r2SCAN meta-GGA gives monoclinic In3Al2SbSe6 (C2/m) an average Se-site bond length (6 nearest neighbors) of 2.979 Å.

r2SCAN+D3(BJ) gives rhombohedral LaH2Br (R-3m) (remark: without LO-TO splitting) a maximum zone-center phonon frequency (no LO-TO splitting) of 1094 cm-1.

In the lab, HgTe (zinc blende, F-43m) shows a highest zone-centre phonon of 116 cm⁻¹ (film, 1.5 K, resonant Raman scattering). r2SCAN meta-GGA gives tetragonal HgTe (mercury(II) telluride) (P4_2/mnm) (remark: without LO-TO splitting) a maximum zone-center phonon frequency (no LO-TO splitting) of 135 cm-1.

PET-OMat-S (machine-learned potential) predicts that trigonal TaTiSiC3 (P3m1) has a K0 of 173 GPa.

DFT-LDA predicts that rhombohedral CsRbSn2O3 (R-3m) ((10-10) biaxial strain, ε = -0.8%) has a strain energy of 0.619 meV atom⁻¹ and an average in-plane normal stress (+ tensile, − compressive) of -0.536 GPa.

r2SCAN meta-GGA gives monoclinic Sn3SiGe4 (Cm) (-1.5% [001] uniaxial strain) a distance from Ge to its farthest first-shell neighbor of 2.657 Å and an average transverse strain of 0.366 %.

HSE06 hybrid DFT predicts that hexagonal Ti2Al (P6_3/mmc) has a V/N of 16.3 Å³/atom.

r2SCAN meta-GGA predicts that rhombohedral Ta2W3Ge (R-3m) has a (ρλ)_c of 30.87 10⁻¹⁶ Ω m².

DFT-LDA gives trigonal BaSc3Al8 (P3m1) an electronic DOS in a window of about ±0.4 eV centered on the Fermi energy of 0.610 states/eV per atom.

r2SCAN meta-GGA predicts that vacancy-ordered double perovskite Cs2ZrBr6 (Fm-3m) has a min. optical phonon freq. at Γ (imag. as negative) of 29.35 cm-1.

GGA-PBEsol predicts that FePdPt2 (P4/mmm) (-1.5% uniaxial strain along [110]) (remark: doubtful) has a Fermi velocity averaged over the Fermi surface of 2.804 10⁵ m/s and a DOS spin polarization near EF of -46.67 %.

DFT-LDA gives monoclinic V4CrFe3 (C2) (remark: doubtful: it includes the strain energy of another functional's geometry) a ΔEf of -0.17 eV per atom.